{"formula": "monoclinic RuGe2", "sg": "C2/m, No. 12", "case": "20 GPa", "xc": "r²SCAN", "volume [Å3/atom]": 14.1}
{"formula": "C15 TaV2", "sg": "Fd-3m, No. 227", "case": "-1.6% (111) biaxial strain", "xc": "GGA-PBEsol", "volume [Å3/atom]": 14.5, "measured": "unstrained TaV2 (Fd-3m): volume = 15.29 Å³/atom (diffraction)"}